{"compound": "monoclinic ordered Ge1.5Si1.5N4", "space_group": "#6", "method": "GGA-PBE", "hole effective mass mh* harmonically averaged over directions [m_e]": 1.290}
{"compound": "monoclinic ordered MoS1.25Se0.75", "space_group": "#8", "system": "(100) biaxial strain, ε = -1.2%", "method": "vdW-DF2", "electron band mass [m_e]": 0.89}
{"compound": "NaAuF4", "space_group": "I4/mcm", "system": "-1% biaxial strain in the (110) plane", "method": "GGA-PBEsol", "volume [Å^3/atom]": 13.6, "expt.": "unstrained NaAuF4 (I4/mcm): volume 13.90 Å³/atom (diffraction)"}
{"compound": "Ni2HgGe", "space_group": "Fm-3m", "method": "MACE-MPA-0 (machine-learned potential)", "lowest zone-centre optic mode frequency (negative when imaginary) [cm⁻¹]": 101.8}
{"compound": "chalcopyrite AgInS2", "space_group": "I-42d", "system": "-3% biaxial strain in the (110) plane", "method": "GGA-PBEsol", "total energy per atom referenced to zero strain [meV atom⁻¹]": 11.56, "average in-plane stress (tensile positive) [GPa]": -2.555}
{"compound": "monoclinic ordered Ga0.5Al0.5As", "space_group": "#8", "system": "+1.6% uniaxial deformation along [100]", "method": "MACE-MPA-0+D3(BJ) (machine-learned potential)", "total energy per atom referenced to zero strain [meV atom⁻¹]": 2.108, "longitudinal stress in uniaxial tension (+) or compression (−) [GPa]": 1.851}
{"compound": "monoclinic ordered Mg0.5Zn0.5O", "space_group": "#6", "system": "shear strain of +2.25% between the [001] and [010] directions", "method": "GGA-PBEsol", "remark": "without LO-TO splitting", "highest optical phonon frequency at Γ [cm⁻¹]": 595}
{"compound": "monoclinic WReS4", "space_group": "#6", "method": "DFT-LDA", "remark": "doubtful: it includes the strain energy of another functional's geometry", "ΔEf [eV per atom]": -0.78}
{"compound": "orthorhombic TiW", "space_group": "#65", "method": "GGA-PBE", "density of states at the Fermi energy [states/eV per atom]": 1.492, "average Fermi velocity [10⁵ m/s]": 3.908}
{"compound": "trigonal ZrTe2", "space_group": "#164", "method": "PBE+D3(BJ)", "cell parameter a [Å]": 3.875, "cell parameter along the c axis [Å]": 6.535, "theoretical density [g/cm3]": 6.768, "average nearest-neighbor distance [Å]": 2.887, "minimum first-shell distance around Te [Å]": 2.887, "first-shell Te bond distance (max.) [Å]": 2.887, "expt.": "a = 3.956, c = 6.657 Å, density 6.38 g/cm³"}
{"compound": "hexagonal CsInCl3", "space_group": "#194", "method": "GGA-PBE", "ΔEf [eV per atom]": -1.33}
{"compound": "rhombohedral Li5F3Cl2", "space_group": "#166", "system": "6 GPa", "method": "HSE", "calculated direct band gap [eV]": 6.413}